compound, space group, system, functional, remark, average volume per atom [Å³ per atom], experiment
cubic V₆RhPd, "Pm3̄, #200", -, SCAN, -, 13.4, -
tetragonal ordered NiS₀.₅Te₀.₅, "P4̄m2, #115", -, r2SCAN-L, -, 18.8, -
orthorhombic Mg₃V₂O₈, "Cmce, #64", "biaxial ε_∥ = +0.5%, (100) plane", MACE-MPA-0 (machine-learned potential), -, 11.6, -
monoclinic Sr₂CaNi₃Si₆, "C2/m, #12", -, r2SCAN+rVV10, -, 18.3, -
rhombohedral Nb₂V₃Al, "R3̄m, #166", "biaxial ε_∥ = +2.4%, (112̄0) plane", PET-OMAD-S (machine-learned potential), -, 15.2, -
cubic Cs₂SrCdCl₆, "Fm3̄m, #225", "biaxial ε_∥ = -0.8%, (110) plane", r2SCAN+D4, -, 31.9, -
tetragonal Ni₃Zn, "P4/mmm, #123", -, r²SCAN, -, 11.1, -
SrHfPdAs2, I-4m2, -, GGA-PBEsol, -, 22.0, -
hexagonal RbTaSe₂, "P6̄m2, #187", -, LDA, -, 22.2, -
tetragonal Zr₂TiSn, "P4/mmm, #123", -, r²SCAN, -, 20.8, -
Sc2WN4, Fddd, -, GGA-PBEsol, -, 12.7, -
trigonal Ga₂AlPAs₂, "P3m1, #156", -, r²SCAN, -, 22.0, -
cubic Cu₃AgBr₄, "P4̄3m, #215", -, HSE06, -, 25.3, -
AlB3P2Sb2, Cmm2, at 6 GPa, r2SCAN+SOC, -, 16.2, -
Hf2N2S, P-3m1, -, PET-OMAD-S (machine-learned potential), -, 13.9, -
tetragonal V₅S₄, "I4/m, #87", -, r2SCAN+rVV10, -, 13.9, volume = 14.47 Å³/atom (diffraction)
hexagonal BaNi₃Li₂, "P6/mmm, #191", -, MACE-MPA-0 (machine-learned potential), -, 16.8, -
CaNi2Cd, R-3m, -, HSE06, -, 19.6, -
hexagonal CeLiGe, "P6₃/mmc, #194", -, rev-vdW-DF2, -, 21.0, -
cubic CrAl, "Pm3̄m, #221", -, MACE-MPA-0 (machine-learned potential), not the ground state, 14.1, -
cubic MgSc₂Ag, "Fm3̄m, #225", -, OFR2, -, 20.8, -
ScGeSbTe4, R3m, +3% biaxial strain in the (0001) plane, LDA, -, 29.4, -
anhydrite II (CaSO₄), -, [100] axis strained uniaxially by -0.8%, GGA-PBEsol, -, 12.6, unstrained CaSO4 (Cmcm): volume = 12.72 Å³/atom (diffraction)
orthorhombic NiSi, "Pmmn, #59", -, PET-MAD-S 1.6 (machine-learned potential), -, 11.3, NiSi (Pnma): volume = 12.09 Å³/atom (diffraction)